With HSE06 hybrid DFT, we obtain for AgAuCdGeTe4 (I-4) a calculated E_gap of 0.37 eV.
Calculations on cesium bromide (P6_3/mmc) with TASK yield a calculated E_gap of 7.22 eV. Experimentally, CsBr (Pm-3m) has a band gap of 7.3 eV.
With HSE06 hybrid DFT, we obtain for WAlO4 (Cmmm) (biaxially strained by +1.2% in the (010) plane) a calculated E_gap of 0.00 eV.
Calculations on CsYMgSe3 (Cmcm) with HSE06 hybrid DFT yield a calculated E_gap of 3.38 eV.
With HSE06 hybrid DFT, we obtain for lead scandium niobate (P4/mmm) a calculated E_gap of 2.46 eV. In the lab, Pb2ScNbO6 (alloy, Pm-3m) shows a band gap of 3.2 eV (optical absorption edge).
Calculations on ZrIrP (P-62m) with HSE06 hybrid DFT yield a calculated E_gap of 0.00 eV.
With HSE06 hybrid DFT, we obtain for Ca2TiO4 (I4/mmm) (constrained to the Ca2SiO4 lattice) a calculated E_gap of 3.91 eV.
With HSE06 hybrid DFT, we obtain for MgLa2HfO6 (R-3) a calculated E_gap of 6.28 eV.
Calculations on Mg3Ga2O6 (R3m) (biaxially strained by -0.8% in the (0001) plane) with evGW0@r2SCAN yield a calculated E_gap of 4.94 eV.
Calculations on In5GaAl2O12 (P1) (biaxially strained by +3% in the (100) plane) with WC yield a calculated E_gap of 1.53 eV.
Calculations on CdB2PbO6 (R-3) ((10-10) biaxial strain, ε∥ = +2.4%, ε⊥ = 0) with r2SCAN meta-GGA yield a calculated E_gap of 1.44 eV.
With r2SCAN+SOC, we obtain for BaAuGe3 (I4mm) a calculated E_gap of 0.00 eV.
Calculations on tetragonal yttrium dicarbide (biaxially strained by +2% in the (001) plane) with HSE06 hybrid DFT yield a calculated E_gap of 0.00 eV. In experiments on unstrained YC2 (CaC2 type (C11a), body-centred tetragonal, I4/mmm), the band gap is 0 eV (a metal, no gap).
With HSE06 hybrid DFT, we obtain for PNSe (I212121) a calculated E_gap of 2.84 eV.
Calculations on Rb2VF4 (I4/mmm) (biaxially strained by +0.5% in the (001) plane) with LC-ωPBE yield a calculated E_gap of 8.94 eV.
Calculations on stannite copper zinc germanium selenide ((001) biaxial strain, ε∥ = +2%, ε⊥ = 0) with HSE06 hybrid DFT yield a calculated E_gap of 0.77 eV. As measured, unstrained Cu2ZnGeSe4 (phase not stated) has a band gap of 1.63 eV (direct).
Calculations on LaBS3 (C2/m) with r2SCAN+D3(BJ)-ATM+SOC yield a calculated E_gap of 2.23 eV. Experiment gives LaBS3 (Pna21) a band gap of 2.9 eV (powder, diffuse reflectance).
Calculations on RbAsCl3F (P1) with DFT-LDA yield a calculated E_gap of 3.45 eV.
With HSE06 hybrid DFT, we obtain for Y3NiIn2Al3 (P-62m) a calculated E_gap of 0.00 eV.
With B1WC, we obtain for ScAlN2 (P4/nmm) a calculated E_gap of 1.26 eV.
With PBE0, we obtain for RbMgN3O6 (R3) a calculated E_gap of 5.44 eV.
Calculations on CoNiCuAl3 (P3m1) (biaxially strained by -1.6% in the (11-20) plane) with DFT-LDA yield a calculated E_gap of 0.00 eV.
Calculations on LiCdSeCl (R3m) (constrained to the LiMgSeCl lattice) with r2SCAN meta-GGA yield a calculated E_gap of 2.12 eV.
Calculations on RaAuSeF (P4/nmm) ((110) biaxial strain, ε∥ = -1.5%, ε⊥ = 0) with HSE06 hybrid DFT yield a calculated E_gap of 1.13 eV.